Formula	Space group	Case	experiment	Theory	Atomic volume [Å^3/atom]
AlCrO2Zr6	Amm2	at 8 GPa	-	HSE	15.9
hexagonal cesium nickel fluoride	-	no spin	CsNiF3 (P63/mmc): volume 17.60 Å³/atom (diffraction)	r²SCAN	17.2
AlO6Pb2Ta	P4/mmm	P4/mmm order with 33% unlike pairs	-	PET-OMAD-S (machine-learned potential)	12.2
W3Se2Te4	P3m1	+1.6% uniaxial strain along [1-100]	-	r²SCAN+rVV10	25.0
OSn3	P4/mmm	-	-	PET-MAD-S 1.6 (machine-learned potential)	23.1
CoIn4Ni7	P-6m2	-	-	r²SCAN	13.8
Ag2Al2STe3	P1	P1 order with 50% unlike pairs	-	GGA-PBEsol	27.2
AgF4Pt	C2/m	-	-	AM05	15.4
AgPb2PdPt4	I4/mmm	-	-	GGA-PBEsol	17.0
SSe3SnZr	Cm	-	-	rVV10	26.1
Au4In2La	I4/mmm	-	-	GGA-PBEsol	20.6
F2Fe2OSe2Sr2	I4/mmm	spins ferromagnetic	-	r²SCAN	17.3